First-principles data

(0 0 1)-oriented BaCdS2 surface (#62), d_slab = 6.9 Å | HISS | computed minimum direct band gap: 3.555 eV
Mo2Zn9Al3 (#164), neutral point defect V_Zn (next to 2 Mo and 8 Zn), simulation box of 42 atoms | HISS | density of states within about 0.4 eV of the Fermi energy: 0.172 states/eV per atom
WRh2Co (Ama2), (010) surface, 9.2 Å film | BEEF-vdW (remark: doubtful) | maximum atom-resolved spin moment: 0.769 Bohr magnetons
(0 1 0)-oriented V4Ni2P3 surface (#38), d_slab = 20.9 Å | HISS | computed band gap Eg: 0.00 eV
ordered Ta0.5Nb1.5CN (#187) | BEEF-vdW | density of states within about 0.4 eV of the Fermi energy: 0.390 states/eV per atom
(1 1 0)-oriented CsKSiH6 surface (#216), d_slab = 8.6 Å | DFT (r2SCAN) | CBM depth below vacuum: 1.82 eV
SrS2O6 (strontium dithionate), sheet | HLE16 | CBM depth below vacuum: 3.95 eV
ordered Hf0.6Ti0.4S2, sheet | hybrid DFT (HSE06) | ionization energy: 6.76 eV
BeO (beryllium monoxide) (#176), (0001) face, d_slab = 5.5 Å | DFT-PBEsol | computed band gap Eg: 5.81 eV; vs measured: bulk BeO (wurtzite, P63mc): band gap 10.6 eV
ordered Zr0.5Ti0.5SeTe (#10), sheet, 1 monolayer | rVV10 | vacuum work function: 5.12 eV
Y4CuSeS2 (P2/m) | hybrid DFT (HSE06) | density of states within about 0.4 eV of the Fermi energy: 0.438 states/eV per atom
Hf2Si (dihafnium silicide) (#140), point defect Pd_Hf, sublattice concentration 1/16 | BLYP | density of states within about 0.4 eV of the Fermi energy: 0.586 states/eV per atom
Mg5Pd (P4/mmm), neutral Mg vacancy (site 2 of 3), 24-atom cell, Pd-rich | DFT (r2SCAN) | formation energy: 1.40 eV
Mo3VS4Te4 (#44), neutral point defect v_S (next to 2 Mo and 1 V), simulation box of 24 atoms | HSEsol | density of states within about 0.4 eV of the Fermi energy: 0.101 states/eV per atom
Y3Pt2Ni (#123) | optPBE-vdW | heat of formation: -1.00 eV per atom
Cs2AlH4F (P4/mmm) | DFT (LDA) | volume per atom: 17.9 Å³ per atom